monoclinic Co$_2$CuAl$_3$ in C2/m, -3.6% biaxial strain in the (001) plane by EAM (force field) (remark: doubtful: it relaxed to a cell whose proportions differ from the given one's by over 8%) → E$_{strain}$ 17.94 meV atom⁻¹, average of the two in-plane principal stresses (tension taken as positive) -5.585 GPa
tetragonal RbCsMg$_2$F$_6$ in P4/mmm by LDA → electron effective mass m* 0.44 m0
Ge$_2$SeTe, nanosheet by rev-vdW-DF2 (remark: doubtful) → mean distance to the closest neighbouring atom 2.653 Å
orthorhombic Nb$_4$CN$_3$ in Pmm2 by PET-MAD-S 1.6 (machine-learned potential) → atomic volume 11 Å³/atom
HfSi in Cmcm by PET-MAD-S 1.6 (machine-learned potential) (remark: doubtful: it relaxed to a cell whose proportions differ from the given one's by over 8%) → atomic volume 19 Å³/atom; vs expt.: HfSi (Pnma): volume = 16.97 Å³/atom (diffraction)
Cd2SSe in P3m1 by MACE-MPA-0 (machine-learned potential) → K$_0$ 44 GPa
trigonal ZnCdSe$_2$ in P3m1 by HSE06 → calculated direct gap E$_g$,dir 1.827 eV; vs expt.: ZnCdSe2 (alloy, F-43m): band gap = 2.1 eV (experimental value quoted from Adachi's 2009 compilation)
rhombohedral ScGa$_3$B$_3$ in R3m by MACE-MPA-0 (machine-learned potential) → lowest optical phonon frequency at Γ (imaginary shown as negative) -82.61 cm⁻¹
orthorhombic Au$_2$GePSb in Amm2 by PBEsol → cell parameter a 10.38 Å, cell parameter along the b axis 3.579 Å, c 11.86 Å, ρ 9.333 g/cm3, mean distance to the closest neighbouring atom 2.438 Å
hexagonal ZrC in P6$_3$mc, -3% biaxial strain in the (0001) plane by PBEsol → electron effective mass m* 0.35 m0
cubic CaF$_2$ in Fm-3m by rSCAN → calculated bandgap 8.0 eV; vs expt.: band gap = 11.8 eV
rhombohedral PbZnSSe in R3m, on the lattice of PbCdSSe by PBE → static relative permittivity 17